Calculated properties

Compound; Symmetry; System; Method; Remark; Phonon-limited resistivity at 300 K [μΩ cm]; expt.
AlB2-type ScB2; P6/mmm; -; DFT (r2SCAN); -; 8.8; resistivity = 15 μΩ cm (295 K)
shandite-type Sn2Ni3S2; -; (0001) plane strained biaxially by +1.5%; DFT-PBEsol; -; 48.3; unstrained Sn2Ni3S2 (R-3m): resistivity = 40 μΩ cm (polycrystal, 98% dense, 300 K, Linseis LSR3-800)
NiCaBN; #129; -; DFT-PBEsol; -; 40.4; -
CuPt3; #187; -; DFT-PBEsol; -; 8.2; -
B2 AgMg; -; (001) plane strained biaxially by +3%; DFT-PBEsol; doubtful: the k-mesh, or the interpolation on it, may be too coarse; 4.2; unstrained AgMg (Pm-3m): resistivity = 4.873 μΩ cm
CuAl3; P4/mmm; -; DFT-PBEsol; -; 4.0; -
MoP; P-6m2; at 4 GPa; DFT (r2SCAN); -; 10.5; -
Li; Im-3m; -; DFT (r2SCAN); -; 9.9; resistivity = 8.55 μΩ cm (DC)